Computed values

Calculations on Ta2IrCo5 (space group Amm2) with MACE-MPA-0 (machine-learned potential) yield a cell volume per atom of 12.7 A^3/atom.
With r²SCAN, we obtain for NiCO3 (space group R-3c) (+2% uniaxial strain along [11-20]) a calculated smallest direct gap of 2.967 eV.
Calculations on brownmillerite Sr2In2O5 (space group Ima2) with MACE-MPA-0+D3(BJ) (machine-learned potential) yield a formation enthalpy of -2.34 eV atom⁻¹.
With HSE06, we obtain for GaAlNP (space group P3m1) (+4.5% shear strain between [11-20] and [1-100]) (remark: doubtful: the step to a band edge, which was taken from another method's bands, may not hold here) a calculated energy gap of 0.00 eV.
Calculations on Nb3Mo3Co7 (space group R3m) (+2% uniaxial strain along [0001], other dimensions held) with LDA yield a calculated energy gap of 0.00 eV.
Calculations on a free-standing 2D crystal of ordered Sn0.5Ge0.5Bi2Te4 (+3.6% biaxial strain in its plane) with revTPSS yield a strain energy of 16.24 meV per atom and a mean normal membrane stress (tension positive) of 2.898 N/m.
Calculations on HgZnO2 (space group P3m1) (at 10 GPa) with PBE yield a lattice parameter a of 3.261 Å, a c-axis lattice parameter of 11.94 Å, a D_calc of 9.004 g/cm^3, a ⟨d_NN⟩ of 2.009 Å and an average distance from the Hg site to its 4 nearest neighbors of 2.230 Å.
Experimentally, Si0.5Ge0.5 (diamond-type random alloy, Fd-3m) has a highest zone-centre phonon of 490 cm⁻¹ (film, 300 K, Raman scattering). Calculations on ordered Si0.5Ge0.5 (space group Imm2) with GFN1-xTB (tight binding) (remark: without LO-TO splitting) yield a highest-frequency Γ mode without LO–TO splitting of 429 cm⁻¹.
Calculations on BaMoS3 (space group P63/mmc) with PET-OMat-S (machine-learned potential) yield a G_H of 16.83 GPa, a Hill-averaged Young's modulus of 45.29 GPa, a C11 of 73.30 GPa, a C12 of 34.79 GPa, a C13 of 26.34 GPa and a C33 of 126.1 GPa.
Calculations on a free-standing 2D crystal of HfSe2 (+1% biaxial strain in its plane) with HSE06 yield a calculated energy gap of 1.34 eV.
With r²SCAN, we obtain for PtCuAl3 (space group P3m1) (+1% biaxial strain in the (0001) plane) a cell volume per atom of 15.6 A^3/atom.
With PBE+D3(BJ), we obtain for MgCdNF (space group P3m1) (at 1.5 GPa) a cell volume per atom of 15.0 A^3/atom.
Calculations on Ag3Zn3SnGe (space group Pm) with PBEsol yield an electronic DOS in a window of about ±0.2 eV centered on the Fermi energy of 0.286 states/eV per atom.
With MACE-MPA-0 (machine-learned potential), we obtain for K3ClI2 (space group P-3m1) (-1.2% biaxial strain in the (11-20) plane) a strain energy of 0.841 meV per atom and a mean in-plane normal stress in the tension-positive convention of -0.276 GPa.
Calculations on Na2CoSnO4 (space group Pc) with PBE+U yield a formation enthalpy of -1.80 eV atom⁻¹.
With PBEsol+D3(BJ), we obtain for MgSnN2 (space group P3m1) a frequency of the lowest Γ-point optical mode (negative values denote imaginary frequencies) of 124.5 cm⁻¹.
In the lab, InN (F-43m) shows a highest zone-centre phonon of 457 cm⁻¹ (film, Raman scattering). Calculations on rock-salt InN (+2.4% biaxial strain in the (001) plane, other dimensions held) with RPBE (remark: without LO-TO splitting) yield a highest-frequency Γ mode without LO–TO splitting of 254 cm⁻¹.
With PBE, we obtain for YPb2TaO6 (space group Amm2) (+4.5% uniaxial strain along [010]) a harmonic mean of the directional hole effective masses of 0.816 m_e, a strain energy of 10.03 meV per atom and an applied uniaxial stress (σ > 0 for tension) of 4.308 GPa.
Calculations on ordered Cd0.25Zn0.75O (space group P3m1) with r²SCAN yield a frequency of the lowest Γ-point optical mode (negative values denote imaginary frequencies) of 43.62 cm⁻¹.
With r²SCAN, we obtain for TaAg (space group P4/nmm) an electronic DOS in a window of about ±0.2 eV centered on the Fermi energy of 0.772 states/eV per atom and a Fermi-surface average of v_F of 4.428 10⁵ m/s.
Calculations on NiCu (space group C2/m) with PBE yield an electronic DOS in a window of about ±0.2 eV centered on the Fermi energy of 1.079 states/eV per atom, a Fermi-surface average of v_F of 2.367 10⁵ m/s, a spin polarization near the Fermi level of -39.88 % and a largest on-site spin moment of 0.195 μ_B.
Calculations on ZrSi3O8 (space group C2/m) with RPBE yield a calculated smallest direct gap of 3.111 eV.
With SCAN, we obtain for InAlPI (space group P4mm) (on the lattice of InGaPI) an electronic DOS in a window of about ±0.2 eV centered on the Fermi energy of 0.334 states/eV per atom and a Fermi-surface average of v_F of 5.988 10⁵ m/s.
With HSE06@PBE, we obtain for ordered K0.5Li0.5NbO3 (space group R32) a calculated energy gap of 3.72 eV.
Calculations on Ni4CrGeO8 (space group F-43m) with PBE+U yield a lattice parameter a of 8.322 Å.
Calculations on Sc4YAlN6 (space group C2/m) with PBE yield a cell volume per atom of 11.6 A^3/atom.
With PET-OMat-S (machine-learned potential), we obtain for a sheet of SbVSe4 a formation enthalpy of -0.41 eV atom⁻¹.
In experiments on SrTiO3 (I4/mcm), the volume is 11.84 Å³/atom (diffraction). Calculations on tetragonal SrTiO3 with LDA yield a cell volume per atom of 11.5 A^3/atom.
When unstrained CuBr (γ, cubic, F-43m) is measured, the band gap is 3.08 eV (direct, at low temperature). With GW (G0W0@LDA), we obtain for γ-CuBr (space group F-43m) (+3% biaxial strain in the (001) plane) a calculated smallest direct gap of 1.327 eV.
Calculations on CoCu2Al (space group R-3m) with PBEsol yield a lattice parameter a of 2.589 Å, a c-axis lattice parameter of 24.77 Å, a D_calc of 7.382 g/cm^3 and a ⟨d_NN⟩ of 2.533 Å.
Calculations on ordered Sb0.5PAs0.5Ga (space group Imm2) with PET-OMAD-S (machine-learned potential) yield a cell volume per atom of 22.2 A^3/atom.
With HSE03, we obtain for a sheet of TiZr2S6 (-2.4% uniaxial strain in its plane, at right angles to a shortest lattice vector) an electron affinity of 5.40 eV.